Computed values

crystal, symmetry, case, method, remark, theoretical smallest direct gap [eV], expt.
Y2Bi2Se3Te3, Cm, "2D sheet, number of layers: 2", PBE0@PBE, -, 1.454, -
Li2GeO3, Cmc2_1, "(1 0 0)-oriented surface, 9.7 Å thick film", HSE06@PBE, -, 5.670, bulk Li2GeO3 (Cmc21): optical gap 6.0 eV
Ge2N2O, Cc, -, DFT-PBEsol, -, 2.779, -
HfSiO4, I4_1/amd, "(1 1 0)-oriented surface, 7.0 Å thick film", PBE0@PBE, -, 6.738, -
In4AlSb5, Cm, "(0 1 0)-oriented surface, 6.9 Å thick film", vdW-DF-C09, -, 0.584, -
Te11Se, C2, "(0 0 1)-oriented surface, 5.9 Å thick film", DFT-PBEsol, -, 0.870, -
Cs2RbI3, I4/mmm, "(1 1 0)-oriented surface, 15.1 Å thick film", HSE06@PBE, -, 4.839, -
chalcopyrite CuInSe2, -, "(1 1 0)-oriented surface, 8.2 Å thick film", HSEsol, -, 1.535, "bulk CuInSe2 (chalcopyrite, I-42d): band gap 1.04 eV (300 K)"
Ge2SeS, Pmc2_1, "2D sheet, number of layers: 2", HSE06@PBE, -, 1.828, "bulk Ge2SeS (alloy, Pnma): smallest direct gap 1.38 eV (polarised absorption and photoreflectance)"
In2GaAlN4, P3m1, "(11-20)-oriented surface, 5.1 Å thick film", PBE0@PBE, -, 2.298, -
AlBN2, Cm, -, DFT-PBEsol, -, 2.688, -
InGaAlP3, Cm, "(0 1 0)-oriented surface, 4.0 Å thick film", LAK, -, 2.603, -
Hg2ZnSSe2, Cm, "(0 1 0)-oriented surface, 4.2 Å thick film", DFT-PBE, -, 1.454, -
GeSi5, Imm2, "(1 0 0)-oriented surface, 3.9 Å film with H-terminated surfaces", SCAN, -, 2.363, -
InSb, -, "(110) film, about 9 Å thick, with As for the outermost Sb", DFT-PBEsol, -, 0.628, -
Ga2AlAsSb2, P3m1, "(11-20)-oriented surface, 4.2 Å thick film", SCAN, -, 1.668, -
ZrTiO4, Pmn21, -, hybrid DFT (HSE06), -, 5.062, "ZrTiO4 (alloy, Pbcn): band gap 3.65 eV (diffuse reflectance at room temperature)"
MgO, Fm-3m, "(0 0 1)-oriented surface, 10.6 Å thick film", PBE+D3, -, 3.675, bulk MgO (Fm-3m): band gap 7.8 eV
Sb2S3, Pnma, "sheet, 3 layers", HSE06@PBE, -, 1.916, "bulk Sb2S3 (Pnma): smallest direct gap 1.72 eV (single crystal, optical absorption)"
2H-GaP, -, "(10-10)-oriented surface, 6.7 Å thick film", PBE0@PBE, -, 3.050, "GaP (P63mc): band gap 2.19 eV (nanostructure, film, 10 K, photoluminescence excitation)"
CdHgSeTe, R3m, "(11-20)-oriented surface, 4.5 Å thick film", AM05, -, 1.804, -
Li2Mo6P3Cl3, Pm, "sheet, 1 layer", HSE06@PBE, -, 0.211, -
B2AsSb, R3m, -, hybrid DFT (HSE06), -, 2.419, -
Sn3STe2, P-3m1, "(10-10)-oriented surface, 15.0 Å thick film", HSE03, "doubtful: the step to a band edge, which was taken from another method's bands, may not hold here", 0.174, -